DFT results

crystal; space group; case; theory; theoretical energy band gap [eV]; expt.
lanthanum yttrium oxide; No. 156; 1/1 superlattice; r²SCAN; 4.56; -
MoSTe; -; two-dimensional structure; HSE06; 1.69; -
SnGeSeTe; No. 6; -; HSE06@PBE; 0.81; -
gallium phosphate; No. 82; -; PBEsol; 4.80; GaPO4 (P3121): band gap = 7.1 eV
InGaAl2O6; No. 8; 1/1 superlattice; PBE0@PBE; 5.23; -
tungsten diselenide; -; two-dimensional structure, bilayer, parallel stacking, Se over Se; HSE06@PBE; 1.95; -
Ni7Sn4; No. 187; -; PBEsol; 0.00; -
AlGaN2; No. 29; 2/2 superlattice; PBE; 2.84; -